barium platinum palladium bromide (Ba₄PtPdBr₂) in P2/m, #10 by HSE => DOS near E_F (about ±0.4 eV) 0.486 states/eV per atom
Sn2SSe2Te in Imm2, Sb substituting for Sn (next to 1 S, 3 Se and 2 Te), 1 in 12 by r²SCAN => DOS near E_F (about ±0.4 eV) 0.173 states/eV per atom
SnI₂O₆F₂ in P2₁, #4, neutral fluorine vacancy defect (VF) (site 2 of 2), 44-atom cell by HSE06+D3(BJ) => theoretical largest gap near E_F 2.115 eV, theoretical energy gap between occupied and unoccupied states 1.161 eV, net spin magnetic moment per cell 1 μB, maximum local spin moment 0.142 μB; vs lab value: undoped SnI2O6F2 (P21): band gap = 4.08 eV
La3YNi8 in Cm, neutral Ni vacancy (site 4 of 4), 36-atom cell, from the pure elements by GGA-PBEsol => formation energy E_f 1.74 eV